Calculated properties

Sb2Se2Te [R3m, #160], under uniaxial strain of -1% in the [0001] direction by r2SCAN+D3(BJ) → cell length a 4.121 angstrom, unit cell dimension c 29.23 angstrom, D_calc 6.131 g/cc, average distance from each atom to its closest neighbor 2.903 angstrom, distance from selenium to the closest atom in its first coordination shell 2.812 angstrom, d_max from Se to its first coordination shell 3.013 angstrom; vs observed: unstrained Sb2Se2Te (R3m): a = 4.112, c = 29.495 Å (diffraction)
HfTiAgCu [P4mm, #99] by optB88-vdW (remark: doubtful: it includes the strain energy of another functional's geometry) → ΔH_f -0.11 eV atom⁻¹
AlGaS2Te [Cc] by MS1 → calculated band gap 2.45 eV
Ag2InGaTe4 [I-4] by DFT-r2SCAN → min. optical phonon freq. at Γ (imag. as negative) 29.52 cm-1, average lattice thermal conductivity at room temperature 1.919 W m⁻¹ K⁻¹, basal-plane (⊥ c) lattice thermal conductivity at room temperature 1.927 W m⁻¹ K⁻¹, c-axis κ_lat at room temperature 1.903 W m⁻¹ K⁻¹, mean κ_lat of the monoisotopic crystal at room temperature 1.926 W m⁻¹ K⁻¹
BaCuSn3 [I4mm, #107] by SevenNet-0 (machine-learned potential) → V/N 27.5 Å3/atom
CdZn3S3Te [Cm, #8], uniaxially strained by +3% along [100], zero transverse strain by DFT-HSE06 → calculated E_g (direct) 1.046 eV, strain energy per atom 6.367 meV/atom, σ (uniaxial, tension positive) 2.846 GPa
LaFeGe [I4_1md, #109] by HSE12s (remark: not the ground state) → N(E) within ~0.2 eV of E_F 0.082 states/eV per atom, spin polarization ratio near the Fermi energy 54.68 %, largest on-site spin moment 3.546 μ_B
WPt5 [P-62m, #189] by DFT (LDA) → N(E) within ~0.2 eV of E_F 1.077 states/eV per atom
BaLaAg2Zn2 [P-3m1, #164] by BLYP → N(E) within ~0.2 eV of E_F 0.720 states/eV per atom
LuZr3 [P-6m2, #187] by PET-OMat-S (machine-learned potential) → Hill shear modulus 41.48 GPa, VRH Young's modulus 105.1 GPa, elastic constant C11 132.3 GPa, elastic constant C12 48.64 GPa, elastic constant C13 41.71 GPa, elastic constant C33 147.2 GPa
Y2SiMoO8 [I-4, #82], in the unit cell of Y2GeMoO8 by r2SCAN-L → calculated E_g (direct) 2.325 eV
Ti3RhAl3Sn2 [P-62m] by DFT (LDA) → V/N 17.1 Å3/atom
Y3IrPd2Al3 [P-62m] by PET-OMat-S (machine-learned potential) → Hill shear modulus 27.29 GPa, VRH Young's modulus 74.84 GPa, elastic constant C11 123.4 GPa, elastic constant C12 74.37 GPa, elastic constant C13 89.07 GPa, elastic constant C33 122.6 GPa
BeCdSe2 [Cm, #8] by DFT-PBEsol → bulk modulus 63 GPa
KLiCdO2 [C2/m, #12] by vdW-DF-C09 (remark: doubtful: it includes the strain energy of another functional's geometry) → ΔH_f -1.56 eV atom⁻¹
zinc-blende SiGe, under uniaxial strain of +1.5% in the [110] direction by DFT-HSE06 → min. optical phonon freq. at Γ (imag. as negative) 415.6 cm-1